Computed values

Al5As2Sb3 [R-3m], under biaxial strain of -3% in the (11-20) plane, other dimensions fixed
functional: PBEsol
theoretical band gap: 0.0 eV

Te4As3PI4 [P3m1], +2.4% uniaxial strain parallel to [1-100]
functional: ωB97X
theoretical band gap: 4.7 eV

Ba2ZnO3 [Immm]
functional: GW (G₀W₀@r2SCAN)
theoretical band gap: 3.2 eV

Ge8S3SeTe4 [R-3m]
functional: HSE06
theoretical band gap: 0.5 eV

niobium disilicide [Cmcm], under biaxial strain of +2.4% in the (001) plane, other dimensions fixed
functional: LDA
theoretical band gap: 0.0 eV
experimental value: unstrained NbSi2 (phase not stated): band gap = 0 eV (metallic, no gap)

KTaN2 [I-42d]
functional: PBEsol+SOC
theoretical band gap: 2.6 eV
experimental value: KTaN2 (Pbca): band gap = 2.5 eV (powder, diffuse reflectance)

CsScGeBr6 [P312], applied [11-20]–[0001] shear of +4.5%
functional: HISS+SOC
theoretical band gap: 4.3 eV

wurtzite indium monoantimonide [P63mc], +1.5% uniaxial strain parallel to [0001]
functional: PBE0
theoretical band gap: 0.9 eV
experimental value: unstrained InSb (sphalerite, F-43m): band gap = 0.17 eV (300 K, direct)

SnPt2Se6 [P-3m1]
functional: HSE06+D3(BJ)
theoretical band gap: 0.0 eV

HfTiZnIn [P4mm], -1.2% biaxial strain in the (001) plane
functional: MS-B86bl
theoretical band gap: 0.0 eV

W2Mo2Se7S [P1]
functional: rVV10
theoretical band gap: 0.8 eV

NaLiRaSnSe4 [I-4]
functional: r2SCAN+D3(BJ)
theoretical band gap: 2.4 eV

α-platinic oxide [P63mc], -1% biaxial strain parallel to (0001)
functional: HLE16
theoretical band gap: 1.6 eV
experimental value: PtO2 (P-3m1): band gap = 1.3 eV (film, optical)

MoCu2 [P4/mmm]
functional: HISS
theoretical band gap: 0.0 eV

TaSiP [P4/nmm], fixed TaSiAs cell
functional: HSE06
theoretical band gap: 0.0 eV

TiNb2Sn [P42/mmc]
functional: HSE06
theoretical band gap: 0.0 eV